Simulation summary

PBEsol run on FeAl (Pm-3m) finished: lattice constant a = 2.846 Å, density = 5.966 g cm⁻³, avg. NN distance rNN = 2.465 Å, distance from aluminum to the closest atom in its first coordination shell = 2.465 Å, distance from aluminum to the furthest atom in its first coordination sphere = 2.465 Å; vs measured: a = 2.9 Å (CsCl type), density = 5.56 g/cm³
PBEsol run on rhombohedral Hf2C (R-3m) finished: volume = 15.9 A^3/atom
PBEsol run on rhombohedral AlBN2 (R3m), -0.5% axial strain in the [0001] direction finished: volume = 8.2 A^3/atom
PBEsol run on hexagonal NbMnSi (P-62m), (0001) biaxial strain, ε = +1.5% finished: density of states within about 0.2 eV of the Fermi energy = 0.758 states/eV per atom, near-EF spin polarization = 52.07 %, largest on-site spin moment = 0.649 μB, energy difference ΔE with respect to the unstrained lattice = 5.047 meV atom⁻¹, half-trace of the in-plane stress tensor (compression negative) = 3.954 GPa
PBEsol run on monoclinic ordered Sn0.5Ge1.5SiN4 (Pm), -0.8% axial strain in the [010] direction finished: distance from nitrogen to the furthest atom in its first coordination sphere = 2.007 Å, mean lateral strain ε_lat = 0.160 %
revTPSS run on rhombohedral Nb5CN4 (R-3m), under 3 GPa finished: density of states within about 0.2 eV of the Fermi energy = 0.409 states/eV per atom
r²SCAN run on monoclinic SiC3O8 (C2) finished: formation enthalpy = -1.41 eV per atom
PET-OMat-S (machine-learned potential) run on monoclinic MnFe3B4 (Pm) finished: K0 = 238 GPa
vdW-DF-cx run on orthorhombic ScB3N4 (Imm2), under 3 GPa finished: calculated energy gap = 1.78 eV
PET-OMat-S (machine-learned potential) run on rhombohedral ordered GaSb0.8As0.2 (R3m) finished: K0 = 46 GPa
r²SCAN run on wurtzite InSb finished: lattice constant a = 4.624 Å, lattice constant c = 7.611 Å, density = 5.574 g cm⁻³, avg. NN distance rNN = 2.837 Å, distance from antimony to the closest atom in its first coordination shell = 2.837 Å, distance from antimony to the furthest atom in its first coordination sphere = 2.847 Å; vs measured: InSb (F-43m): density = 5.775 g/cm³ (298 K); InSb (P63mc): a = 4.571, c = 7.522 Å (nanostructure, X-ray diffraction)
PBE run on cubic VNbC2 (Fd-3m) finished: density of states within about 0.4 eV of the Fermi energy = 0.470 states/eV per atom, energy difference ΔE with respect to the R-3m ordered configuration = 1.181 meV atom⁻¹
SevenNet-0 (machine-learned potential) run on wurtzite CdTe (P63mc), -2% biaxial strain in the (0001) plane finished: volume = 35.6 A^3/atom; vs measured: unstrained CdTe (F-43m): volume = 34.01 Å³/atom (diffraction)
MACE-MPA-0 (machine-learned potential) run on orthorhombic Mn2Fe2PdNi3 (Pmmm), -1.5% axial strain in the [010] direction finished: energy difference ΔE with respect to the unstrained lattice = 1.000 meV atom⁻¹, σ_uniaxial (tensile > 0) = -1.739 GPa
Stillinger-Weber (force field) run on CdZn5S6 (P3m1) finished: volume = 20.6 A^3/atom
LDA run on orthorhombic CsPbSnF5 (Fmmm) finished: calculated smallest direct gap = 2.871 eV
PBEsol run on monoclinic ordered Ge0.5SiSn0.5C (Cm), +1.5% axial strain in the [010] direction finished: density of states within about 0.2 eV of the Fermi energy = 0.094 states/eV per atom, energy difference ΔE with respect to the unstrained lattice = 1.388 meV atom⁻¹, σ_uniaxial (tensile > 0) = 2.095 GPa
PET-OMat-S (machine-learned potential) run on Zr2CSi (Pmmn), at 1.5 GPa finished: volume = 16.1 A^3/atom
LDA (VWN) run on tetragonal Ti2CS2 (I4/mmm), (001) biaxial strain, ε = -1% (remark: doubtful) finished: density of states within about 0.2 eV of the Fermi energy = 0.266 states/eV per atom
LDA run on orthorhombic ordered Sn0.125Si0.875 (Amm2) (remark: without LO-TO splitting) finished: highest phonon wavenumber at q = 0 (without LO–TO splitting) = 498 cm⁻¹
PET-OMat-S (machine-learned potential) run on B20 CoSi (P213) finished: minimum optical phonon frequency ω_min at the Γ point (imaginary modes negative) = 180.0 cm⁻¹
HSE06@PBE run on orthorhombic MoO3 (Pna2_1), +1.5% shear deformation between [001] and [010] finished: calculated energy gap = 3.17 eV; vs measured: unstrained MoO3 (Pnma): band gap = 2.9 eV
rev-vdW-DF2 run on monoclinic FeNiBr4 (C2/m) finished: volume = 23.9 A^3/atom
HSE06@PBE run on rhombohedral ordered Mg0.5Zn0.5O (R-3m), (0001) biaxial strain, ε = +2.4% finished: calculated smallest direct gap = 4.462 eV; vs measured: Mg0.5Zn0.5O (alloy, P63mc): band gap = 4.5 eV (film)